{"compound": "FeIr5", "space_group": "#65", "method": "PBEsol", "total magnetic moment per atom [μB per atom]": 0.0}
{"compound": "CsTaOBr4", "space_group": "#5", "method": "r2SCAN", "mass density [g/cm³]": 4.962, "nearest-neighbor distance averaged over all atoms [Å]": 2.486, "lattice parameter a [Å]": 13.66, "unit-cell parameter b [Å]": 3.967, "length of lattice vector c [Å]": 8.503, "lattice angle β of the conventional cell [°]": 109.4}
{"compound": "Cd3ZnSe4", "space_group": "R3m", "method": "r2SCAN", "remark": "doubtful", "c-axis lattice thermal conductivity at 300 K [W m⁻¹ K⁻¹]": 4.254}
{"compound": "Mo3Mn", "space_group": "#65", "method": "r2SCAN", "mass density [g/cm³]": 9.455, "nearest-neighbor distance averaged over all atoms [Å]": 2.661, "lattice parameter a [Å]": 3.162, "unit-cell parameter b [Å]": 4.370, "length of lattice vector c [Å]": 8.714, "average first-shell bond length around the Mo site [Å]": 2.838}
{"compound": "Sc2In2Y3N7", "space_group": "#160", "method": "PBEsol", "bulk modulus B [GPa]": 182}
{"compound": "hexagonal palladium monotelluride", "system": "+2.4% biaxial strain in the (10-10) plane, other dimensions held", "method": "PBEsol", "wavenumber of the lowest-lying optical phonon at the Brillouin zone centre (negative if imaginary) [cm-1]": 63.72, "electron-phonon coupling constant λ": 0.739, "electron mean free path λ (300 K) [nm]": 4.491, "experiment": "unstrained PdTe (P63/mmc): electron–phonon coupling constant 0.7 (polycrystal, by McMillan's formula, McMillan formula from Tc and a Debye temperature of 200 K)"}
{"compound": "Ba2SrSO6", "space_group": "#225", "method": "optB88-vdW", "cell volume per atom [Å³/atom]": 14}
{"compound": "La3YRh4", "space_group": "#8", "method": "MACE-MPA-0 (machine-learned potential)", "cell volume per atom [Å³/atom]": 23}
{"compound": "HfSSe", "space_group": "#11", "method": "r2SCAN+rVV10", "remark": "without LO-TO splitting", "highest Γ-point phonon frequency [cm-1]": 313}
{"compound": "NbWGe2Si2", "space_group": "#12", "method": "PBEsol", "intrinsic resistivity at 300 K [μΩ cm]": 16}
{"compound": "BaO3", "space_group": "Aea2", "method": "HLE16", "mean electronic dielectric constant ε∞": 2.580, "polarization-averaged long-wavelength refractive index": 1.606}
{"compound": "Rb2Sc2F4BrCl3", "space_group": "#107", "method": "PET-MAD-S 1.6 (machine-learned potential)", "formation energy from the elements [eV atom⁻¹]": -3.2}
{"compound": "3R-WS2", "space_group": "R3m", "system": "+6.75% shear strain between [11-20] and [0001]", "method": "HSE06+D3", "computed direct band gap [eV]": 2.415, "strain energy [meV/atom]": 2.142, "shear stress τ [GPa]": 0.668, "experiment": "unstrained WS2 (3R, R3m): smallest direct gap 2.06 eV (77 K, A exciton transition energy, exciton binding not added)"}
{"compound": "Cd4SnTe5", "space_group": "#139", "method": "LDA", "formation energy from the elements [eV atom⁻¹]": -0.3}
{"compound": "Mg2CdZnS4", "space_group": "#160", "method": "GW (G₀W₀@HSE06)", "computed band gap [eV]": 2.5}
{"compound": "ErSF", "space_group": "#129", "method": "r2SCAN", "remark": "not the ground state", "total magnetic moment per atom [μB per atom]": 1.0}
{"compound": "Mo2SSe2Te", "space_group": "Pm", "system": "+2% biaxial strain in the (001) plane, other dimensions held", "method": "rVV10", "wavenumber of the lowest-lying optical phonon at the Brillouin zone centre (negative if imaginary) [cm-1]": 94.62}
{"compound": "RuCoNi2Si8", "space_group": "#123", "method": "r2SCAN", "lattice parameter a [Å]": 5.452, "length of lattice vector c [Å]": 5.366, "mass density [g/cm³]": 5.228, "nearest-neighbor distance averaged over all atoms [Å]": 2.323}
{"compound": "PtNiSi", "space_group": "P3m1", "system": "+1.2% uniaxial strain along [1-100]", "method": "r2SCAN", "lattice parameter a [Å]": 3.886, "length of lattice vector c [Å]": 6.237, "mass density [g/cm³]": 11.57, "nearest-neighbor distance averaged over all atoms [Å]": 2.318, "min. Pt–1NN distance [Å]": 2.382, "d_max from Pt to its first coordination shell [Å]": 2.842}
{"compound": "ScAu2AgGa2", "space_group": "P-3m1", "method": "PBEsol", "c33 [GPa]": 129.9, "c44 [GPa]": 26.43, "direction-averaged Drude plasma frequency [eV]": 5.654, "bare in-plane plasma frequency ωp,ab [eV]": 5.486, "unscreened plasma frequency along c [eV]": 5.976, "bulk resistivity × MFP, directional mean [10⁻¹⁶ Ω m²]": 10.56}
{"compound": "Ga5AlN6", "space_group": "#21", "method": "PBEsol", "static εr": 10}
{"compound": "Zr2SnAsTe2", "space_group": "#115", "method": "HSE06+D3(BJ)", "cell volume per atom [Å³/atom]": 22}
{"compound": "Cd2Zn2S3Te", "space_group": "R3m", "system": "-3% biaxial strain in the (0001) plane, other dimensions held", "method": "MACE-MPA-0 (machine-learned potential)", "remark": "without LO-TO splitting", "highest Γ-point phonon frequency [cm-1]": 323}
{"compound": "BaCa3O4", "space_group": "Cmmm", "method": "PBEsol+D3(BJ)", "computed band gap [eV]": 2.7}
{"compound": "ScIn2N3", "space_group": "#156", "method": "PET-MAD-S 1.6 (machine-learned potential)", "wavenumber of the lowest-lying optical phonon at the Brillouin zone centre (negative if imaginary) [cm-1]": 74.23}
{"compound": "Sr3Zn3BiAs2H3", "space_group": "#146", "system": "at 10 GPa", "method": "HSE06", "computed band gap [eV]": 1.8}
{"compound": "AlB4P4Sb", "space_group": "#44", "method": "SCAN", "remark": "doubtful: it includes the strain energy of another functional's geometry", "formation energy from the elements [eV atom⁻¹]": -0.2}
{"compound": "CaAg2P", "space_group": "Cm", "method": "PBEsol", "remark": "without LO-TO splitting", "highest Γ-point phonon frequency [cm-1]": 351}
{"compound": "ScIrSn", "space_group": "#216", "method": "r2SCAN+rVV10", "formation energy from the elements [eV atom⁻¹]": -0.8}
{"compound": "calcium dioxide", "space_group": "#33", "system": "-1% biaxial strain in the (001) plane", "method": "r2SCAN+D3(BJ)-ATM", "wavenumber of the lowest-lying optical phonon at the Brillouin zone centre (negative if imaginary) [cm-1]": 138.3, "mean electronic dielectric constant ε∞": 3.235, "polarization-averaged long-wavelength refractive index": 1.798, "experiment": "unstrained CaO2 (tetragonal, I4/mmm): refractive index 1.895 (at 589 nm)"}
{"compound": "NbRu3", "space_group": "P63/mmc", "method": "HISS", "cell volume per atom [Å³/atom]": 14}
{"compound": "B3 magnesium selenide", "system": "+2.25% biaxial strain in the (111) plane, other dimensions held", "method": "DD-r2SCANH", "computed band gap [eV]": 4.2, "experiment": "unstrained MgSe (zinc blende, F-43m): band gap 4.05 eV (300 K)"}